DFT results

With PET-OMat-S (machine-learned potential), we obtain for Fe2Mn2Al in R-3m, No. 166 (remark: without LO-TO splitting) a highest phonon wavenumber at q = 0 (without LO–TO splitting) of 365 cm⁻¹.

Calculations on zinc-blende AlSb (under 2 GPa) with DFT-PBEsol (remark: without LO-TO splitting) yield a highest phonon wavenumber at q = 0 (without LO–TO splitting) of 324 cm⁻¹. Experimentally, AlSb (F-43m) at ambient pressure has a highest zone-centre phonon of 319 cm⁻¹ (infrared reststrahlen reflectivity).

Calculations on Rb2PtSe2 in Immm, No. 71 (using the Rb2PtS2 cell parameters) with DFT-r2SCAN (remark: without LO-TO splitting) yield a highest phonon wavenumber at q = 0 (without LO–TO splitting) of 239 cm⁻¹.

With DFT-r2SCAN, we obtain for BeCd4Te5 in I-4 (at 2 GPa) (remark: without LO-TO splitting) a highest phonon wavenumber at q = 0 (without LO–TO splitting) of 433 cm⁻¹.

Calculations on CsPb2F5 in I4/mmm, No. 139 with DFT-r2SCAN (remark: without LO-TO splitting) yield a highest phonon wavenumber at q = 0 (without LO–TO splitting) of 307 cm⁻¹.

With DFT-PBEsol, we obtain for CoPdPt2N in P4/mmm, No. 123 (remark: without LO-TO splitting) a highest phonon wavenumber at q = 0 (without LO–TO splitting) of 673 cm⁻¹.

Calculations on CsMgZn3As3 in Pmm2, No. 25 with DFT-r2SCAN (remark: without LO-TO splitting) yield a highest phonon wavenumber at q = 0 (without LO–TO splitting) of 312 cm⁻¹.

Calculations on Ba2Ag2AsBi in P-6m2, No. 187 with DFT-r2SCAN (remark: without LO-TO splitting) yield a highest phonon wavenumber at q = 0 (without LO–TO splitting) of 148 cm⁻¹.

With DFT-r2SCAN, we obtain for Ba4CaSe5 in R-3m, No. 166 (shear strain of +1.12% between the [0001] and [1-100] directions) (remark: without LO-TO splitting) a highest phonon wavenumber at q = 0 (without LO–TO splitting) of 215 cm⁻¹.

With PET-OMAD-S (machine-learned potential), we obtain for V4W in R-3m, No. 166 (under 12 GPa) (remark: without LO-TO splitting) a highest phonon wavenumber at q = 0 (without LO–TO splitting) of 283 cm⁻¹.

Calculations on Ti3SO5 in P31m with HSE06+D3 (remark: without LO-TO splitting) yield a highest phonon wavenumber at q = 0 (without LO–TO splitting) of 652 cm⁻¹.

With r2SCAN+D3(BJ), we obtain for GeIBr2 in C2/m, No. 12 (remark: without LO-TO splitting) a highest phonon wavenumber at q = 0 (without LO–TO splitting) of 315 cm⁻¹.

Calculations on KSrHgP in F-43m, No. 216 with PET-MAD-S 1.6 (machine-learned potential) (remark: without LO-TO splitting) yield a highest phonon wavenumber at q = 0 (without LO–TO splitting) of 161 cm⁻¹.

With optB88-vdW, we obtain for SnWS4 in P2/m, No. 10 (remark: without LO-TO splitting) a highest phonon wavenumber at q = 0 (without LO–TO splitting) of 353 cm⁻¹.

Calculations on TaHfVN3 in P-6, No. 174 with SevenNet-0 (machine-learned potential) (remark: without LO-TO splitting) yield a highest phonon wavenumber at q = 0 (without LO–TO splitting) of 575 cm⁻¹.

With BEEF-vdW, we obtain for Ga5PAsSb3 in R3m, No. 160 (remark: without LO-TO splitting) a highest phonon wavenumber at q = 0 (without LO–TO splitting) of 322 cm⁻¹.

Calculations on HfZrSn2Se8 in I-4m2, No. 119 with MACE-MPA-0 (machine-learned potential) (remark: without LO-TO splitting) yield a highest phonon wavenumber at q = 0 (without LO–TO splitting) of 197 cm⁻¹.

With EAM (force field), we obtain for Ta2W5 in R-3m (remark: without LO-TO splitting) a highest phonon wavenumber at q = 0 (without LO–TO splitting) of 193 cm⁻¹.

With DFT-PBEsol, we obtain for HgTe in F-43m, No. 216 (under biaxial strain of -1.5% in the (001) plane) (remark: without LO-TO splitting) a highest phonon wavenumber at q = 0 (without LO–TO splitting) of 116 cm⁻¹. In experiments on HgTe (zinc blende, F-43m), the highest zone-centre phonon is 116 cm⁻¹ (film, 1.5 K, resonant Raman scattering).

With DFT-r2SCAN, we obtain for Sc3As2 in R-3m, No. 166 (remark: without LO-TO splitting) a highest phonon wavenumber at q = 0 (without LO–TO splitting) of 258 cm⁻¹.

With SevenNet-0 (machine-learned potential), we obtain for Pb4SSe2Te in R3m (at 4 GPa) (remark: without LO-TO splitting) a highest phonon wavenumber at q = 0 (without LO–TO splitting) of 198 cm⁻¹.

With DFT-PBEsol, we obtain for Pb6S3SeTe2 in C2/m, No. 12 (shear strain of +5.4% between the [010] and [100] directions) (remark: without LO-TO splitting) a highest phonon wavenumber at q = 0 (without LO–TO splitting) of 204 cm⁻¹.

With DFT-r2SCAN, we obtain for AuIn2AsTe2 in I-4m2, No. 119 (remark: without LO-TO splitting) a highest phonon wavenumber at q = 0 (without LO–TO splitting) of 202 cm⁻¹.

With WC, we obtain for KNaPH in P3m1, No. 156 (remark: without LO-TO splitting) a highest phonon wavenumber at q = 0 (without LO–TO splitting) of 2083 cm⁻¹.